- InAuBa [P-6m2], lattice parameters set to BaPdIn values: r2SCAN+rVV10 calculated band gap 0.0 eV
- SnCdNa2S3Se [Cm]: DD-r2SCANH calculated band gap 3.1 eV
- Al2In2PAs3 [P-4m2], lattice parameters set to In2Al2PSb3 values: GW (G0W0 from r2SCAN) calculated band gap 0.4 eV
- Sc2S3 [R-3c]: TPSSh calculated band gap 2.3 eV; vs experiment: Sc2S3 (Fddd): band gap = 2.78 eV
- rock-salt MgO, -2% uniaxial deformation along [001]: LAK calculated band gap 6.0 eV; vs experiment: unstrained MgO (rock-salt, Fm-3m): band gap = 7.8 eV (approximate)
- orthorhombic perovskite ZrCaO3: evGW@r2SCAN calculated band gap 6.5 eV
- CdBeGe2As4 [I-4]: HSE06 calculated band gap 1.0 eV
- GaAlIn2S4 [C2]: PBE0 calculated band gap 2.3 eV
- Zn3PbS4 [I-42m]: LDA calculated band gap 1.1 eV
- MnPd [P4/mmm]: PBEsol+SOC calculated band gap 0.0 eV
- Se [I4/mmm]: rev-vdW-DF2 (remark: doubtful: the cell's symmetry or starting geometry may have kept it from a lower structure) calculated band gap 0.0 eV; vs experiment: Se (trigonal): band gap = 1.8 eV (300 K, direct)
- PtKO6I [P312]: DD-RSH-CAM calculated band gap 5.8 eV
- V4Te7Se [P3m1]: HSE06+D3(BJ) calculated band gap 0.0 eV
- GaIn4N5 [R-3m], lattice parameters set to Sc4GaN5 values: r2SCAN+D3(BJ) calculated band gap 1.5 eV; vs experiment: Ga0.2In0.8N (alloy, P63mc): band gap = 0.98 eV (film, 10 K, photoluminescence)
- CdZnLa2Cs2Se6 [Amm2]: LMBJ calculated band gap 2.8 eV
- Na2HOCl [P21/m]: r2SCAN calculated band gap 4.7 eV
- In4ZnAs4S [R3m]: Hartree-Fock calculated band gap 6.1 eV
- wolframite-type TaGaO4, +2.4% isotropic strain within the (001) plane: GW (G0W0 from HSE06) calculated band gap 5.8 eV; vs experiment: unstrained TaGaO4 (P2/c): band gap = 4.61 eV (powder, diffuse reflectance)
- Bi3AsTe6 [R3m]: HSE06+D3(BJ) calculated band gap 0.6 eV
- Bi2GaInS2 [Cm], shear strain of +3.38% between the [001] and [010] directions: LDA calculated band gap 0.3 eV
- infinite-layer CuCaO2, -0.8% isotropic strain within the (110) plane: HSE06 calculated band gap 0.0 eV; vs experiment: unstrained CuCaO2 (P4/mmm): band gap = 1.5 eV
- Bi4GaIn3 [P-4m2]: HSEsol calculated band gap 0.0 eV
- Ti2Pt2GeSn [R3m]: HSE06 calculated band gap 1.4 eV
- Bi2PbS4 [R-3m], lattice parameters set to CaBi2S4 values: r2SCAN+rVV10+SOC calculated band gap 0.3 eV
- SrGeSeO6 [P312]: DD-r2SCANH calculated band gap 6.4 eV
- Ag3Ta [P-6m2]: r2SCAN calculated band gap 0.0 eV
- C2F4 [P2_1/c]: DSH calculated band gap 9.9 eV
- Cd2KBO3BrCl [R3], lattice parameters set to RbCd2BO3BrCl values: HSE06 calculated band gap 4.0 eV
- CdMgSSe [R3m], -0.75% isotropic strain within the (0001) plane: HSE06 calculated band gap 2.3 eV
- rock-salt NaCl [Fm-3m], +0.8% isotropic strain within the (110) plane: HSE06 calculated band gap 6.5 eV; vs experiment: unstrained NaCl (Fm-3m): band gap = 9.1 eV
- SrYGa4 [I-4m2]: PBEsol calculated band gap 0.0 eV
- In4HgAs4S [R3m]: HISS calculated band gap 0.7 eV